According to DFT (PBE), a neutral lattice vacancy (VW) in tungsten (W) (cell size N_atoms = 32) has a density of states within about 0.4 eV of the Fermi level of 0.465 states/eV per atom. According to PBE+D3(BJ), Sn substituting for Al (next to 1 Al and 3 S) in Al2SeS (P-6m2) (1 in 16) (remark: doubtful) has a net spin moment of the cell of 0.111 μB and a largest spin moment on one atom of 0.009 μB. According to DFT (PBE), the (010) surface of W5Mo (Cmmm) (4.5 Å film) has a mean distance to the nearest neighbour of 2.615 Å, a distance between the film's outermost nuclei of 2.155 Å and a shortest distance between two atoms of 2.547 Å. At the r2SCAN meta-GGA level, a (10-10) film of ZnS (about 13 Å thick, with Te for the outermost S) shows a calculated smallest direct gap of 1.159 eV. At the r²SCAN+D3(BJ) level, a neutral Sb self-interstitial (Sb_i) in geversite (platinum diantimonide) (48-atom supercell, Sb-rich conditions) (remark: doubtful: it includes the strain energy of another functional's geometry) shows a defect formation energy of 4.22 eV. At the DFT (PBEsol) level, a film, in (100) orientation, of barium hydride chloride (BaHCl) (~9 Å thick) shows an electron affinity of 1.29 eV. According to DFT (PBEsol), SnCd3S4 (Cmmm, No. 65) (remark: doubtful: the average over energy may be far from the value at the Fermi level itself, and can even change the other way) has a density of states within about 0.4 eV of the Fermi level of 0.123 states/eV per atom. At the HSE06 hybrid DFT level, a (110) slab of tin(IV) sulfide (SnS2) (Pa-3, No. 205) (film thickness 4.5 Å) shows a calculated smallest direct gap of 2.598 eV. Measurements on bulk SnS2 (P-3m1) find a smallest direct gap of 2.88 eV (optical measurement). According to DFT (PBE), a (11-20) slab of TaScC2 (R-3m, No. 166) (film thickness 9.5 Å) has a work function of 3.68 eV. At the DFT (PBEsol) level, P substituting for Se (PSe) in TlLuSe2 (R-3m, No. 166) (x_P = 7.14%) shows a calculated widest gap near the Fermi level of 0.758 eV and a calculated gap between filled and empty levels of 0.000 eV. According to DFT (PBEsol), a (010) slab of FeB-type lanthanum monosilicide (Pnma, No. 62) (film thickness 4.0 Å) has a surface energy of 1.03 J/m². According to DFT (PBEsol), a (010) slab of zirconium diphosphide (ZrP2) (Pnma, No. 62) (film thickness 3.5 Å) has a mean distance to the nearest neighbour of 2.330 Å, a distance between the film's outermost nuclei of 2.067 Å and a shortest distance between two atoms of 2.210 Å.